MACE-MPA-0 (machine-learned potential) predicts that Ag2NbOsO6 (R-3) has a volume of 12.2 Å³/atom.
HSE06@PBE gives ordered WS0.25Se1.75 (P3m1) (under uniaxial strain of +2.4% in the [1-100] direction) a calculated smallest direct gap of 1.432 eV.
r2SCAN+rVV10 gives K5AgS3 (P-62m) (using the K5AgSe3 cell parameters) (remark: doubtful) a hole mass (harmonic mean over directions) of 4.707 m_e.
GGA-PBE predicts that CoNiSn2 (Pmm2) has a net magnetic moment of 0.11 μB/atom.
GGA-PBE predicts that Si2GeO6 (C222) (under uniaxial strain of +1.6% in the [100] direction) has a mean electron effective mass of 0.54 m_e.
r²SCAN gives CuGeVO4 (Cmcm) a net magnetic moment of 0.00 μB/atom.
DFT-LDA gives PtNiGeSi (Pm) (remark: doubtful: it includes the strain energy of another functional's geometry) a formation energy of -0.38 eV/atom.
B3LYP predicts that ordered Mg0.2Hg0.8S (I-4m2) (using the CdHg4S5 cell parameters) has a calculated band gap of 1.18 eV.
GGA-PBEsol predicts that NbMo (Pm-3m) has a bulk modulus of 232 GPa.
In experiments on unstrained Cu2O (cuprite, Pn-3m), the highest zone-centre phonon is 605 cm⁻¹ (single crystal, infrared reflectance with Kramers-Kronig transformation). PET-OMat-S (machine-learned potential) gives cuprite Cu2O (under uniaxial strain of -3% in the [111] direction) (remark: without LO-TO splitting) a highest zone-center phonon frequency of 623 cm-1.
GGA-PBE gives ordered Sn0.125Si0.875C (P3m1) ([0001]–[1-100] shear strain: +3%) a mean distance to the nearest neighbour of 1.904 Å, a shortest distance from C to its first shell of neighbours of 1.849 Å and a longest distance from C to its first shell of neighbours of 2.058 Å.
HSE predicts that tetragonal Ruddlesden-Popper Sr3Hf2O7 has a calculated band gap of 5.22 eV.
In the lab, ScN (Fm-3m) shows a volume of 10.94 Å³/atom (diffraction). PET-OMat-S+D3(BJ) (machine-learned potential) predicts that layered hexagonal ScN (P63/mmc starting geometry) has a volume of 13.3 Å³/atom.
GGA-PBEsol gives LaPdRuSn2 (I-4m2) (under uniaxial strain of +1.6% in the [001] direction, other dimensions fixed) a density of states within about 0.2 eV of the Fermi level of 0.616 states/eV per atom, an energy relative to the unstrained cell of 2.477 meV/atom and a uniaxial stress, positive in tension of 2.341 GPa.
LDA (VWN) gives VSSe (P-6m2) (+1% biaxial strain in the (0001) plane) a density of states within about 0.2 eV of the Fermi level of 0.931 states/eV per atom, a spin polarisation near the Fermi level of -11.15 % and a largest spin moment on one atom of 0.331 μB.
r²SCAN predicts that MgCuO2 (P3m1) (P3m1 ordering, 25% unlike pairs) has a density of states within about 0.4 eV of the Fermi level of 0.419 states/eV per atom, a spin polarisation near the Fermi level of -70.12 % and a largest spin moment on one atom of 0.601 μB.